compound & space group & functional & rigidity modulus [GPa] & Young's modulus E [GPa] & observed \\
\hline
Ru2Si & Pnma & DFT (LDA) & 120 & 317 & - \\
CaGa6Te10 & C2 & r²SCAN+rVV10 & 16 & 39 & CaGa6Te10 (R32): Young's modulus = 34.6 GPa (polycrystal, 96% dense, 295 K, from ultrasonic speeds) \\
Hf11Ga10 & I4/mmm & DFT (r2SCAN) & 81 & 202 & - \\
TiW & Cmmm & DFT (PBEsol) & 59 & 161 & - \\
AgTe5 & Cmcm & r²SCAN+rVV10 & 13 & 36 & - \\
Sr2SiO4 & Imma & DFT (r2SCAN) & 43 & 114 & - \\
maleevite (BaSi2B2O8) & - & DFT (r2SCAN) & 60 & 142 & - \\
Zn4TlP3 & R-3m & r²SCAN+rVV10 & 32 & 82 & - \\
TaHfC2 & R-3m & DFT (r2SCAN) & 220 & 528 & TaHfC2 (alloy, Fm-3m): Young's modulus = 549 GPa (95.7% dense) \\
Ta15Ba2O32 & R-3 & DFT (r2SCAN) & 79 & 201 & - \\
Lu3Te4 & Cmmm & DFT (r2SCAN) & 32 & 79 & - \\
CuMgGaTe3 & Cm & r²SCAN+rVV10 & 20 & 53 & - \\
half-Heusler ScAuSn & F-43m & r²SCAN+rVV10 & 53 & 135 & - \\
Mg2Si (magnesium silicide) & Fm-3m & r²SCAN+rVV10 & 52 & 120 & shear modulus = 47.6 GPa (Voigt average from measured stiffnesses), Young's modulus = 120 GPa (antifluorite) \\
InScTe2 & R-3m & r²SCAN+rVV10 & 24 & 60 & - \\
LuAsO4 (lutetium arsenate) & I4_1/a & DFT (r2SCAN) & 84 & 216 & - \\
In2CuCa & Cmcm & DFT (PBEsol) & 36 & 91 & - \\
stannite-type ZnCu2GeTe4 & - & r²SCAN+rVV10 & 26 & 69 & - \\
Tl2MoF5 & C2/c & r²SCAN+U & 10 & 26 & - \\
ScNbO4 (scandium niobate) & Cmcm & DFT (r2SCAN) & 89 & 227 & - \\
Zr5Sb3As & P6_3/mcm & r²SCAN+rVV10 & 61 & 157 & - \\
SnHgCa & P6_3mc & r²SCAN+rVV10 & 32 & 80 & - \\
Ca2YSe3 & P-3m1 & DFT (PBEsol) & 40 & 99 & - \\
Ca2TeCl2 & P-3m1 & r²SCAN+rVV10 & 18 & 47 & - \\